1. Cs2Cu2Cl2IBr [Amm2], +4.5% uniaxial strain along [001]: PBEsol+U calculated smallest direct gap 2.383 eV
2. Ca3VN3 [Cmcm]: rVV10 calculated smallest direct gap 1.010 eV
3. K2TiCl2I4 [C2/m]: GW (G0W0@PBEsol) calculated smallest direct gap 2.567 eV
4. BaAu2SiTe3Se [P1]: DFT-PBEsol calculated smallest direct gap 0.284 eV
5. YWN3 [P21/m]: DFT-PBEsol calculated smallest direct gap 1.368 eV
6. Cs3KAu4 [Pm-3m], on the lattice of Cs3RbAu4: DFT-HSE06 calculated smallest direct gap 2.158 eV
7. 1T-hafnium diselenide, pressurized to 2 GPa: r2SCAN0 calculated smallest direct gap 2.929 eV [measured: HfSe2 (1T, P-3m1) at ambient pressure: smallest direct gap 2.02 eV (reflectivity)]
8. SrNiSeO6 [P312], pressurized to 4 GPa: DFT-PBEsol calculated smallest direct gap 1.143 eV
9. CaMg5Se6 [C2/m], ε_biax = +1% in the (100) plane, all other strains zero: DFT (LDA) calculated smallest direct gap 2.033 eV
10. PtS2Cl6 [P-1]: HSE06+D3(BJ) calculated smallest direct gap 3.161 eV
11. Sc2GaN3 [I4/mmm], pressurized to 9 GPa: M11 calculated smallest direct gap 6.966 eV
12. NaLi2BiCl6 [R3]: WC calculated smallest direct gap 3.772 eV
13. ordered Sc0.5Ga0.5N [P4mm]: DFT-HSE06 calculated smallest direct gap 1.510 eV
14. ordered W0.75Mo0.25S0.75Se1.25 [P3m1], (0001) biaxial strain, ε = +2%: rVV10 calculated smallest direct gap 0.549 eV
15. SbSO [I4/mmm], uniaxial strain ∥ [110]: +2%: HISS (remark: doubtful) calculated smallest direct gap 1.604 eV
16. MgZn2As2 [P-3m1]: GW (G0W0@HSE06) calculated smallest direct gap 1.720 eV